Task: estimate the PBE+D3 result for CdSe [F-43m] (at the lattice parameters of CdS) (remark: without LO-TO splitting).
Answer: maximum zone-center phonon frequency (no LO-TO splitting) 210 cm-1
In experiments on unstrained CdSe (zincblende, F-43m), the zone-centre TO phonon is 169 cm⁻¹ (300 K).

Q: What does PBE give for HfTaSnS6 [P3m1] (external pressure of 3 GPa)?
A: The DOS within ~0.2 eV of EF is 0.250 states/eV per atom.

Q: What does GFN1-xTB (tight binding) give for Ge5Si11 [Pm]?
A: The V/N is 22.7 Å^3/atom.

Q: What does PET-OMat-S (machine-learned potential) give for Pd [Fd-3m]?
A: The polycrystalline longitudinal elastic wave velocity vl is 4.570 km/s, the transverse acoustic velocity vT in polycrystalline form is 2.302 km/s and the elastic Debye temperature θD is 303.9 K.
Experimentally, Pd (fcc, Fm-3m) has a longitudinal speed of sound of 4540 m/s (293 K), a transverse speed of sound of 1900 m/s and a Debye temperature of 275 K (calorimetric, approximate).

Task: estimate the LDA+SOC result for Ga3N2Sb [P3m1] (+2.25% biaxial strain in the (0001) plane, other dimensions held) (remark: doubtful: the k-mesh, or the interpolation on it, may be too coarse).
Answer: DOS within ~0.2 eV of EF 0.185 states/eV per atom

Task: estimate the LDA result for PtMoTe4 [P-6m2] (-2% (0001) biaxial strain).
Answer: DOS within ~0.2 eV of EF 0.407 states/eV per atom

Q: What does r²SCAN give for YScB2O6 [R-3] (+2% (0001) biaxial strain)?
A: The CBM effective mass is 1.61 m₀.

Q: What does r²SCAN give for Nb3CN2 [C2/m] (+3.6% uniaxial strain along [001], other dimensions held)?
A: The mean nearest-neighbour (NN) spacing is 2.208 Å, the shortest C–neighbor distance in the first coordination shell is 2.193 Å and the d_max from C to its first coordination shell is 2.224 Å.

Q: What does LDA give for Ga3InP3Sb [Pmm2]?
A: The calculated density is 4.935 g/cm3, the mean nearest-neighbour (NN) spacing is 2.411 Å, the a is 3.975 Å, the cell parameter along the b axis is 4.004 Å, the length of lattice vector c is 11.39 Å and the In-site bond length averaged over the 4 nearest neighbours is 2.607 Å.

Task: estimate the MACE-MPA-0 (machine-learned potential) result for NiAs-type MoN (ε = +1% along [0001], all other strain components zero) (remark: without LO-TO splitting).
Answer: maximum zone-center phonon frequency (no LO-TO splitting) 361 cm-1

Task: estimate the GFN1-xTB (tight binding) result for SnGe [Pmma].
Answer: lowest q = 0 optical phonon frequency ν_opt (minus sign if imaginary) 23.33 cm-1

Q: What does PBEsol give for HfZr3O8 [Pm] (-1.2% biaxial strain in the (001) plane)?
A: The mh* (harmonic average over directions) is 2.042 m₀, the strain energy is 3.128 meV/atom and the average of the two in-plane principal stresses (tension taken as positive) is -3.450 GPa.

Q: What does MACE-MPA-0 (machine-learned potential) give for Lu2YSc3O9 [P3m1]?
A: The C11 is 259.4 GPa, the C12 is 147.3 GPa, the C13 is 108.1 GPa, the C33 is 193.4 GPa and the C44 is 87.78 GPa.

Task: estimate the r²SCAN result for In4Sb3As [P-43m].
Answer: calculated Vickers hardness (empirical relation) 3.424 GPa, polycrystalline longitudinal elastic wave velocity vl 3.703 km/s, transverse acoustic velocity vT in polycrystalline form 2.018 km/s and elastic Debye temperature θD 207.8 K

Task: estimate the r²SCAN result for SrAl2Si2 [P-3m1] (external pressure of 3 GPa).
Answer: DOS within ~0.2 eV of EF 0.095 states/eV per atom and melting point 1316 K
In experiments on SrAl2Si2 (P-3m1) at ambient pressure, the melting point is 1293 K (thermal analysis).

Task: estimate the r2SCAN+rVV10 result for CrPC [R-3m] (external pressure of 3 GPa).
Answer: DOS within ~0.2 eV of EF 0.482 states/eV per atom